Simulation summary

| Formula | Space group | System | Functional | Result | lab value |
|---|---|---|---|---|---|
| AlN | F4̄3m, no. 216 | substitutional Zr on the Al site, site fraction 1/27 | GGA-PBEsol | substitution energy 1.99 eV | - |
| PbO | P63mc | - | TASK | calculated band gap 2.81 eV | PbO (tetragonal alpha-PbO, P4/nmm): band gap = 1.9 eV (optical measurement) |
| MnNiS₄ | C2/m, no. 12 | two-dimensional structure, 2 ML | rVV10 | density of states within about 0.2 eV of the Fermi level 0.358 states/eV per atom; largest spin moment on one atom 2.684 μB | - |
| ScO₂ | C2/m, no. 12 | (010) slab, t_film = 10.1 Å | r²SCAN+D3(BJ) | calculated band gap 3.35 eV | - |